1. Cs₂CuNbSe₄ (space group Fddd): r2SCAN+rVV10 crystallographic density Dx 4.65 g/cc, E_compound − E_competing phases -16 meV/atom, E_coh 4.06 eV/atom
2. Zr₃₂C₄O₁₂Cl (space group Cm), without spin polarization: r²SCAN enthalpy of formation -1.61 eV/atom
3. HfMo₂O₈ (space group P3̄1c): r2SCAN+D4 layer exfoliation energy 28.3 meV Å⁻²
4. NaLi₂Sb(1 1 1) slab (space group Fm3̄m): r2SCAN+rVV10 surface energy 0.55 J/m2
5. Zr₃Ge₂ (space group P4/mbm): r²SCAN elongation of the equilibrium crystal shape 1, flatness of the minimum-surface-energy crystal shape 1.008, proportion of the equilibrium particle surface occupied by the dominant facet type 45 %, area-weighted mean surface energy from the Wulff construction 1.85 J/m2, energy of formation for a particle 5 nanometres in size -0.614 eV/atom, Wulff crystal sphericity 0.96
6. BaCuGa₂ (space group Cmcm): r2SCAN+rVV10 net magnetic moment μ 0.00 μ_B/atom
7. LaAc₄Pt₄ (space group C2/m): r²SCAN modulus of rigidity (G) 23 GPa, modulus of elasticity 60 GPa
8. GdNiO₃ (space group Pnma): r2SCAN+U (remark: the magnetic order is undecided) net magnetic moment μ 1.60 μ_B/atom; vs experiment: saturation moment per atom 1.5 μB (powder, in a saturating field, 2 K, magnetization to 14 T)
9. La₂Pt₃GaSi₄(1 0 1) slab (space group Ibam): r²SCAN (remark: on (101), with the saddle 0.55 eV below the gas) H₂S dissociation barrier starting from the gas-phase molecule at the r2SCAN level 0.00 eV
10. BiRu2O6 (space group P-31m): r²SCAN crystallographic density Dx 7.31 g/cc, E_compound − E_competing phases 28 meV/atom, E_coh 4.71 eV/atom
11. Zn₂As₂O₇ (space group C2/m): r2SCAN+rVV10 average volume per atom 11.8 Å3/atom; vs experiment: Zn2As2O7 (C2/c): volume 12.13 Å³/atom (240 K, diffraction)
12. Cu₂SnBr₆ (space group R3̄): r2SCAN+rVV10 K0 21 GPa
13. As₄Te₃S₃ (space group Cm): the study of doping limits (r2SCAN+rVV10, against HSE06's band edges) n-type Fermi-level limit below EC 0.67 eV, p-type Fermi level limit above Ev 0.21 eV, lower of the n-type and p-type doping limits 0.21 eV
14. Ti2Ta3Mo4 (space group P-3m1): r²SCAN crystallographic density Dx 11.45 g/cc, E_compound − E_competing phases 46 meV/atom, E_coh 6.31 eV/atom, density of states at the Fermi energy 1.04 per eV per atom
15. stannite Cu₂CdGeTe₄: HSE06 theoretical smallest direct band-gap energy Eg,dir 0.73 eV, theoretical Eg^SOC 0.44 eV
16. Pb₁₅OsTe₂₄ (space group P1): HSE06 theoretical band gap Eg 0.71 eV
17. RuC₄O₄ (space group Ibam): r2SCAN+rVV10 net magnetic moment μ 0.00 μ_B/atom
18. Li₂IrSi₃(101̄0) slab (space group P6₃/mmc): RPBE (remark: on (10−10), next to Li and Si) DFT-RPBE N₂ dissociation barrier starting from the gas-phase molecule 2.37 eV
19. ZrGe₂O₆ (space group Pbcn): HSE06 theoretical band gap Eg 4.91 eV
20. TiNi₆Ge (space group Fm3̄m): r²SCAN K0 213 GPa
21. CsYZnTe₃(1 3 0) slab (space group Cmcm): r2SCAN+rVV10 surface energy 0.36 J/m2
22. CaPbTe₂(1 1 0) slab (space group P4/mmm): r2SCAN+rVV10 surface energy 0.40 J/m2
23. LaGa₂ (space group P6/mmm): PBEsol net magnetic moment μ 0.00 μ_B/atom
24. La₄Ga₂O₉ (space group P2₁/c): HSE06 theoretical band gap Eg 5.37 eV